Computed values

Task: estimate the GGA-PBE result for CuSn4 [Ccce] (-1% biaxial strain in the (001) plane).
Answer: energy relative to the unstrained cell 2.214 meV/atom and mean in-plane stress, positive in tension -1.041 GPa

Q: What does MACE-MPA-0 (machine-learned potential) give for the Hf-Au compound Hf2Au [No. 139]?
A: The volume is 20.3 Å³/atom.
In experiments on it, the volume is 20.19 Å³/atom (diffraction).

Task: estimate the GGA-PBEsol result for the potassium zinc arsenide KZnAs [No. 194].
Answer: hole mass (harmonic mean over directions) 0.080 m_e

Q: What does AM05 give for GeFe2O4 [I-42m] (remark: not the ground state; doubtful: it relaxed to a cell whose proportions differ from the given one's by over 8%)?
A: The net magnetic moment is 1.14 μB/atom.

Q: What does GGA-PBEsol give for the gallium indium aluminum nitride GaInAlN3 [No. 12]?
A: The lowest optical phonon at the zone centre (negative if imaginary) is 111.8 cm⁻¹, the mean electronic relative permittivity is 7.685 and the long-wavelength refractive index (mean over directions) is 2.772.

Task: estimate the GGA-PBE result for CdZn2Te3 [C2221] (+2.25% biaxial strain in the (100) plane, other dimensions held).
Answer: computed smallest direct gap 0.648 eV

Q: What does PBE+U give for CoNiZn8O10 [Cm]?
A: The volume is 12.4 Å³/atom.

Q: What does GGA-PBEsol give for Cu4Mn4PAs3 [No. 38] (-1% isotropic strain within the (001) plane) (remark: not the ground state; doubtful)?
A: The net magnetic moment is 0.85 μB/atom.

Q: What does GGA-PBE give for the Mn-Fe-Co-Ni compound MnFeCo2Ni4 [No. 25] (+0.5% isotropic strain within the (010) plane)?
A: The net magnetic moment is 1.45 μB/atom.

Task: estimate the GGA-PBE result for PdPtGeSi [No. 31] (in the unit cell of PdNiGeSi).
Answer: mean distance to the nearest neighbour 2.441 Å and mean distance from the Pt site to its 9 nearest neighbours 2.605 Å

Task: estimate the GGA-PBEsol result for GaAl3Sb2As2 [No. 38].
Answer: shear modulus (Hill average) 33.81 GPa, Young's modulus (Hill average) 85.61 GPa, Poisson's ratio (Hill average) 0.266, Vickers hardness (empirical estimate) 5.105 GPa and longitudinal speed of sound in a polycrystal 4.933 km/s

Task: estimate the optB88-vdW result for In2Al2PAs3 [No. 6].
Answer: mean electron effective mass 0.08 m_e

Task: estimate the PET-MAD-S 1.6 (machine-learned potential) result for GeBi2S2Te2 [No. 44].
Answer: volume 30.5 Å³/atom

Q: What does EAM (force field) give for the Ta-W compound Ta5W3 [No. 229]?
A: The shear modulus (Hill average) is 91.85 GPa, the Young's modulus (Hill average) is 243.1 GPa, the elastic constant C11 is 322.1 GPa, the elastic constant C12 is 182.9 GPa and the elastic constant C44 is 110.6 GPa.

Q: What does DFT-LDA give for Cd2Si2P3I3 [No. 8] (at 2 gigapascals)?
A: The volume is 22.4 Å³/atom.

Task: estimate the rVV10 result for Y2ScNb [Pmm2] (remark: doubtful: it includes the strain energy of another functional's geometry).
Answer: formation energy 0.29 eV/atom

Q: What does GGA-PBEsol give for the lithium gallium molybdenum oxide LiGaMo2O8 [No. 2] (-1.2% isotropic strain within the (010) plane)?
A: The volume is 12.7 Å³/atom.
As measured, unstrained LiGaMo2O8 (P-1) has a volume of 12.93 Å³/atom (293 K, diffraction).

Task: estimate the HSE result for SnSi2Ge3 [No. 119] ([100]–[001] shear strain: +3.6%).
Answer: computed smallest direct gap 0.695 eV

Q: What does HSE06@PBE give for KBe2BO3F2 [No. 155] (+1.6% uniaxial deformation along [11-20], cell otherwise fixed)?
A: The computed band gap is 7.98 eV.
As measured, unstrained KBe2BO3F2 (R32) has an optical gap of 9.7 eV (7 K, lowest).

Q: What does GGA-PBEsol give for the cobalt nickel silicide CoNi3Si8 [No. 65] (+0.8% uniaxial strain parallel to [010])?
A: The longest distance from Ni to its first shell of neighbours is 2.339 Å and the mean transverse strain is -0.299 %.

Q: What does PBE+U give for Rb2Fe2O3F2 [No. 12]?
A: The volume is 19.4 Å³/atom.

Q: What does PET-OMat-S (machine-learned potential) give for the manganese iron platinum nitride Mn6FePtN2 [No. 123]?
A: The lowest optical phonon at the zone centre (negative if imaginary) is 79.83 cm⁻¹.

Q: What does DFT-LDA give for a sheet of CuS?
A: The work function is 6.02 eV.

Q: What does DFT-LDA give for HfGe2SiO8 [No. 35]?
A: The hole mass (harmonic mean over directions) is 1.549 m_e, the shear modulus (Hill average) is 137.6 GPa and the Young's modulus (Hill average) is 350.2 GPa.